{"formula": "manganese silicon nitride", "sg": "No. 33", "xc": "HSE06", "computed band-gap energy [eV]": 3.87, "expt.": "band gap = 3.5 eV (powder, diffuse reflectance)"}
{"formula": "Pb5InTe4", "sg": "No. 139", "xc": "r²SCAN+rVV10, from the Fermi surface", "average plasma frequency [eV]": 4.32}